Simulation summary

Mg₃P₂ (magnesium phosphide) [Pn3̄m]
functional: optB86b-vdW
remark: doubtful: it includes the strain energy of another functional's geometry
formation energy per atom: -0.53 eV per atom
experiment: Mg3P2 (cubic, Ia-3): formation enthalpy = -466 kJ/mol

CaTiSiO5 [C2/c], +3% biaxial strain in the (100) plane
functional: SevenNet-0 (machine-learned potential)
average volume per atom: 12.4 Å³ per atom
experiment: unstrained CaTiSiO5 (C2/c): volume = 12.44 Å³/atom (diffraction)

lead magnesium selenide (PbMgSe₂) [P3m1]
functional: PET-OMAD-S (machine-learned potential)
formation energy per atom: -0.72 eV per atom

ordered Ga₀.₇₅Al₀.₂₅N [P4̄m2]
functional: RPBE
calculated direct band gap: 2.389 eV
experiment: Ga0.75Al0.25N (alloy, P63mc): band gap = 3.95 eV (film, 106 nm, 300 K, spectroscopic ellipsometry)

La2PbSnS6 [P21/c]
functional: PBEsol
formation energy per atom: -1.24 eV per atom

wurtzite cadmium selenide [P6₃mc]
functional: LDA
average volume per atom: 26.9 Å³ per atom
experiment: volume = 28.05 Å³/atom (diffraction)

Pb2SnTiS6 [Amm2], at 1 GPa
functional: PBEsol
calculated direct band gap: 1.240 eV

Cd₂ZnSeTe₂ [P3m1]
functional: PBEsol
average volume per atom: 30.1 Å³ per atom

CaTiO₃ (calcium titanium oxide) [P4mm]
functional: GW (G0W0@PBE)
calculated direct band gap: 4.898 eV
experiment: CaTiO3 (orthorhombic perovskite, Pnma): smallest direct gap = 3.5 eV (Gamma-Gamma, approximate)

BaLaFe4O7 [P63mc]
functional: PBE+U
formation energy per atom: -2.21 eV per atom

gallium scandium aluminum nitride (GaSc₄Al₂N₇) [I4mm], +0.75% biaxial strain in the (110) plane
functional: PBE
calculated bandgap energy: 0.32 eV

ordered InSe₀.₅S₀.₅ [P6̄m2], P-6m2 order with 0% unlike pairs
functional: PET-OMat-S+D3(BJ) (machine-learned potential)
E − E(P6̄m2 order, 33% unlike pairs): -0.388 meV atom⁻¹

orthorhombic MnFeP
functional: PBE
lattice parameter along the a axis: 5.785 angstrom
b-axis length: 3.513 angstrom
lattice parameter c: 6.627 angstrom

Ba4PbSn5O15 [P4/mmm]
functional: r²SCAN
average volume per atom: 14.0 Å³ per atom

strontium magnesium sulfide (SrMgS₂) [P4/mmm]
functional: r²SCAN+rVV10
average volume per atom: 23.1 Å³ per atom

ordered Ge₁.₅Sn₁.₅N₄ [Pm]
functional: PET-OMat-S+D3(BJ) (machine-learned potential)
formation energy per atom: 0.06 eV per atom

BiTaO4 [I41/amd], -1% uniaxial strain along [001]
functional: PBEsol
average lateral strain: 0.324 %

PbSiC₂ [P3m1]
functional: PBE
formation energy per atom: 0.86 eV per atom

indium gallium oxide (InGaO₃) [R3̄], +2.4% biaxial strain in the (0001) plane, other dimensions held
functional: HSE06@PBE
calculated direct band gap: 3.036 eV
experiment: unstrained InGaO3 (β-Ga2O3 type, C2/m): band gap = 3.3 eV (approximate)

barium calcium titanium oxide (BaCaTi₂O₆) [Pmm2]
functional: MACE-MPA-0 (machine-learned potential)
remark: doubtful: it relaxed to a cell whose proportions differ from the given one's by over 8%
average volume per atom: 13.2 Å³ per atom

lithium tantalum niobium oxide (Li₂TaNbO₆) [C2], +1.5% biaxial strain in the (001) plane, other dimensions held
functional: PBE
calculated bandgap energy: 3.71 eV

SnS (tin(II) sulfide), atomically thin sheet, +3% biaxial strain in its plane
functional: PBE
softest optical mode frequency at q = 0 (negative if unstable): 48.47 cm-1

ordered Ag₂Sb₀.₂₅As₀.₇₅ [Amm2]
functional: PBE
volumetric mass density: 8.461 g/cc
mean distance to the closest neighbouring atom: 2.743 angstrom
lattice parameter along the a axis: 4.182 angstrom
b-axis length: 8.396 angstrom
lattice parameter c: 13.52 angstrom
average distance from the Ag site to its first coordination shell: 2.936 angstrom

Pt₃Sb₂Se₂ [I2₁3]
functional: PBE
formation energy per atom: -0.30 eV per atom

SrAlSi [P-6m2]
functional: AM05
density of electronic states g(E) within roughly 0.2 eV on either side of the Fermi level: 0.412 states/eV per atom
average vF: 5.815 10⁵ m/s

alpha-Ga2O3 [R-3c], +1% biaxial strain in the (0001) plane
functional: GFN1-xTB (tight binding)
average volume per atom: 10.6 Å³ per atom
experiment: unstrained Ga2O3 (C2/m): volume = 10.44 Å³/atom (273 K, diffraction)

V-Al compound VAl₅ [R3̄c], +2% biaxial strain in the (0001) plane, other dimensions held
functional: PET-MAD-S 1.6 (machine-learned potential)
strain energy per atom: 7.926 meV atom⁻¹
mean in-plane stress (negative in compression): 4.051 GPa

NbSTe [P6̄m2]
functional: r²SCAN+rVV10
density of electronic states g(E) within roughly 0.2 eV on either side of the Fermi level: 1.105 states/eV per atom

indium gallium arsenide (In₂GaAs₃) [I4̄m2]
functional: PBE+D3(BJ)
average volume per atom: 26.6 Å³ per atom

lutetium iron cobalt carbide (Lu₂FeCoC₂) [Pmmm], -1.2% biaxial strain in the (100) plane
functional: PBEsol
remark: doubtful: the average over energy may be far from the value at the Fermi level itself, and can even change the other way
density of electronic states g(E) within roughly 0.2 eV on either side of the Fermi level: 0.646 states/eV per atom

IrCo2 [P3m1], -3% biaxial strain in the (0001) plane
functional: PBE
lattice strain Δd/d0 of the (0001) planes: 1.849 %

barium titanium lead oxide (Ba₂TiPbO₆) [P4/mmm], at 15 GPa
functional: PBE
average volume per atom: 13.3 Å³ per atom